DFT-HSE06 predicts that tetragonal lithia (space group P4_2/mnm, #136) (starting from the P42/mnm structure) has a calculated lowest direct bandgap of 5.101 eV. PET-OMAD-S (machine-learned potential) gives tetragonal copper zinc lead selenide Cu2ZnPbSe4 (space group I-4, #82) a volume per atom of 23 A^3/atom. PET-OMAD-S (machine-learned potential) gives tetragonal intermetallic ZrAu2 (space group I4/mmm, #139) a c44 of 63.53 GPa and an isotropic Poisson ratio (VRH) of 0.383. DFT (LDA) gives tetragonal sodium lithium gallium sulfide NaLiGa2S4 (space group I-4, #82) (remark: doubtful: it includes the strain energy of another functional's geometry) a formation enthalpy of -1.1 eV per atom. DFT (LDA) gives Cu3Au-type TiIr3 (under biaxial strain of +2% in the (001) plane) a lowest zone-centre optic mode frequency (negative when imaginary) of 125.2 cm⁻¹. M06-SX gives Zn2ScGa3O8 (space group R-3m) (on the lattice of Zn2AlGa3O8) a calculated lowest direct bandgap of 5.303 eV. r²SCAN+SOC predicts that rhombohedral Hf2CS (space group R-3m, #166) has a formation enthalpy of -1.4 eV per atom. DSH gives rhombohedral YTeF (space group R-3m, #166) a calculated lowest direct bandgap of 1.974 eV. As measured, GaS (3-layer polytype, R-3m) has a band gap of 2.55 eV (film, room-temperature photoluminescence). TPSSh predicts that rhombohedral gallium(II) sulfide (space group R-3m, #166) (under uniaxial strain of -1.5% in the [0001] direction, other dimensions fixed) has a calculated lowest direct bandgap of 2.355 eV. RS-DDH predicts that orthorhombic LaAuOS (space group Cmme, #67) has a calculated lowest direct bandgap of 1.797 eV. PET-OMAD-S (machine-learned potential) gives YNi2Si2 (space group I4/mmm) (-2% biaxial strain in the (110) plane) an energy relative to the unstrained structure of 7.438 meV/atom and a mean in-plane normal stress in the tension-positive convention of -4.305 GPa. PBEsol+D3 gives zinc-blende MgSe (space group F-43m) (+0.75% biaxial strain in the (111) plane) an energy relative to the unstrained structure of 0.725 meV/atom and a mean in-plane normal stress in the tension-positive convention of 0.591 GPa.